formula	space group	case	functional	result	experiment
Ca8Si19O40F12	P1	pH: 7	a Pourbaix diagram (r2SCAN, with tabulated energies of ions and oxides)	ΔG_pbx (pH 7, 1.23 V) 0.13 eV atom⁻¹; fraction of non-O, non-H atoms dissolved or released as gas at pH 7 and 1.23 V 100 %; volume ratio of oxygen-containing solid products to the parent phase at pH 7 and 1.23 V 0.0	-
Al2Os	I4/mmm	-	DFT (r2SCAN)	density ρ 9.79 g cm⁻³; ΔE vs. competing phases -87 meV per atom; E_coh per atom 5.73 eV atom⁻¹	-
GeTiY	P4/nmm	-	DFT (r2SCAN)	magnetic moment per atom 0.2 Bohr magnetons per atom	-
Br6CdGa2I2	P-3	-	DFT (r2SCAN)	average electron effective mass 0.36 m0	-
GeK2MgSe4	I-42m	-	at 0 K, r2SCAN+rVV10	largest clamped electro-optic coefficient 3.80 pm/V; largest n³r at constant strain 39.6 pm/V; maximum clamped electro-optic figure of merit n³r/ε (ε along the field) 5.22 pm/V	-
RbN3	P4/mmm	-	r2SCAN+rVV10	frequency of the highest optical mode at q = 0 neglecting LO–TO splitting 2139 cm^-1; differential Raman cross-section per unit volume of the most intense peak between 120 and 400 cm⁻¹ 0.0 10⁻⁹ per cm and steradian; total Raman scattering efficiency in the 120–400 cm⁻¹ range (excluding LO modes) 0.0 10⁻⁹ per cm and steradian	RbN3 (I4/mcm): highest zone-centre phonon 2008 cm⁻¹ (infrared)
Ca2CdSb2	Cmc21	-	r2SCAN, of the electrons alone, at long wavelengths	optical birefringence 0.133; index of refraction (n) 3.310	-
AcPt2	Fd-3m	-	DFT (r2SCAN)	α_sol (flat surface) 43 %; plasmonic quality factor −ε_1/ε_2 at 633 nm 0.30; reflectivity at 633 nm 64 %; luminous transmittance in daylight (10 nm film) 30 %; variation of reflectance R with polarisation at 633 nm 0 points; ω_p,mid/ω_p,max (principal values) 1	-
lithium scandium pyrophosphate	P21	-	DD-r2SCANH	excess of the smallest direct bandgap over the fundamental bandgap at the DD-r2SCANH level 0.13 eV	-
CsAsO2	I-4	-	DFT (r2SCAN)	volume per atom 24 A^3/atom	-
BePd7	R32	wavelength: 633, thickness: 10	r2SCAN, from the optical spectrum	plasma frequency of the conduction electrons 2.38 eV	-
RhSc6Te2	P-62m	-	DFT (r2SCAN)	formation energy per atom -0.9 eV atom⁻¹	-
PoSiTi	P4/nmm	-	linear response in PBEsol	electron-phonon coupling constant λ 0.21	-
HfSc2Se4	Cmmm	-	r2SCAN+rVV10	magnetic moment per atom 0.0 Bohr magnetons per atom	-
CaLi2Tl	Fm-3m	-	r2SCAN, from the optical spectrum	plasma frequency of the conduction electrons 4.16 eV	-
CaH6KRh	F-43m	-	DFT (r2SCAN)	calculated band gap 3.3 eV	-
CaFMg5Tl	P4/nmm	-	r2SCAN+rVV10	calculated band gap 0.0 eV	-
Rb5Ag3Cr4O16	P-3m1	-	the Bethe-Salpeter equation (on r2SCAN's bands)	Bethe-Salpeter binding energy E_b of the first singlet exciton 1.483 eV; splitting between the lowest singlet and the first non-dark singlet 80 meV; energy of the lowest singlet exciton relative to the lowest triplet 384.3 meV	-
BiLiTe2	R-3m	temperature: 300, doping: 19	a relaxation time of 10 fs in r2SCAN	peak thermoelectric power factor (PF) for electrons at 300 K with a constant relaxation time of 10 fs 36.3 μW/(cm K²); power factor S²σ at optimal hole doping at 300 K for a relaxation time of 10 fs 44.3 μW/(cm K²)	-
HgPd2PtS4	P21/c	-	DFT (r2SCAN)	volume per atom 20 A^3/atom	-
P3V	Pnma	-	DFT (r2SCAN)	formation energy per atom -0.4 eV atom⁻¹	-
Au2ZnZr	Fm-3m	-	DFT (PBEsol)	formation energy per atom -0.5 eV atom⁻¹	-
BaBiK	P-62m	-	hybrid DFT (HSE06)	calculated min. direct gap 0.53 eV	-
Ca2SSe	R-3m	-	a calculation of effective masses (r2SCAN on HSE06's structure, without spin-orbit coupling)	hole effective mass in the lightest direction 0.69 m0; largest principal effective mass of holes 1.04 m0; energy separation between the highest and second-highest valence bands at the VBM k-point 0.00 eV; r2SCAN minimum direct CB1–CB2 splitting near the CBM 2.54 eV; minimum VB1–VB2 splitting over states near the VBM 0.00 eV; splitting between the spin-up and spin-down conduction band minima 0.00 eV	-